According to rVV10, MoSe<sub>6</sub>VW (No. 8) has a computed electronic band gap of 0.00 eV. At the r2SCAN meta-GGA level, Ba3SrTa2O9 (P-3m1) shows a computed electronic band gap of 3.94 eV. According to HSE06 hybrid DFT, the (001) surface of BaSiSe3 (C2/m) (21.3 Å film) has a computed electronic band gap of 3.16 eV. At the BEEF-vdW level, the (100) surface of BaRuZnP (P4/nmm) (7.9 Å film) shows a computed electronic band gap of 0.00 eV. At the HSE06 hybrid DFT level, the (100) surface of Sc2Au2Zn3 (C2/m) (13.2 Å film) shows a computed electronic band gap of 0.00 eV. According to r2SCAN meta-GGA, Pt<sub>2</sub>Sc<sub>2</sub>Se<sub>7</sub> (No. 227) has a computed electronic band gap of 0.00 eV. At the HSE06 hybrid DFT level, the (100) surface of BaSn2O3 (Imma) (9.2 Å film) shows a computed electronic band gap of 1.58 eV. According to HSE06 hybrid DFT, the (001) surface of Sn2GeSi (P21/m) (14.0 Å film, hydrogen-capped) has a computed electronic band gap of 1.01 eV. At the HISS level, the (101) FeRh<sub>2</sub>Ti<sub>3</sub> surface (No. 123) (11.2 Å thick film) shows a computed electronic band gap of 0.00 eV. According to HSE06 hybrid DFT, a (101)-cut slab of Nb<sub>2</sub>Pt (roughly 12 Å in thickness, outermost Nb sites occupied by Ta) has a computed electronic band gap of 0.00 eV. At the HISS level, the (100) Ti<sub>3</sub>W<sub>4</sub> surface (No. 42) (7.9 Å thick film) shows a computed electronic band gap of 0.00 eV. According to HISS, the (0001) Mg<sub>4</sub>PdZn<sub>2</sub> surface (No. 166) (21.6 Å thick film) has a computed electronic band gap of 0.00 eV. At the HSE06 hybrid DFT level, the (010) surface of MgMnBi2S4Cl2 (C2/m) (3.8 Å film) (remark: not the ground state) shows a computed electronic band gap of 2.88 eV. At the HSE06 hybrid DFT level, the (110) Al<sub>4</sub>Pt<sub>2</sub>RhRu surface (No. 99) (8.7 Å thick film) shows a computed electronic band gap of 0.00 eV. At the HISS level, the (001) surface of ScSbO4 (P21/c) (7.9 Å film) shows a computed electronic band gap of 4.72 eV. At the GGA-PBEsol level, Hf<sub>3</sub>Ir<sub>5</sub> (No. 55) shows a computed electronic band gap of 0.00 eV. According to HSE06 hybrid DFT, TbNiAl2 (Cmcm, orthorhombic) has a computed electronic band gap of 0.00 eV. According to HSE06 hybrid DFT, AlPtU (No. 189) has a computed electronic band gap of 0.00 eV. As measured, it has a band gap of 0 eV (a metal, no gap). According to GGA-PBEsol, FeKS<sub>3</sub> (No. 166) has a computed electronic band gap of 0.00 eV. According to HSE06 hybrid DFT, the (010) Ag<sub>5</sub>BaZn<sub>2</sub> surface (No. 71) (11.4 Å thick film) has a computed electronic band gap of 0.00 eV. According to vdW-DF-cx, PdAu5 (P2/m) has a computed electronic band gap of 0.00 eV. According to GGA-PBEsol, Cr<sub>3</sub>MoNb<sub>2</sub> (No. 166) has a computed electronic band gap of 0.00 eV. At the DFT-LDA level, the (11-20) HgIn<sub>4</sub>P<sub>4</sub>S surface (No. 160) (8.3 Å thick film) shows a computed electronic band gap of 1.20 eV. According to HSE06 hybrid DFT, Au<sub>5</sub>In<sub>2</sub> (No. 15) has a computed electronic band gap of 0.00 eV.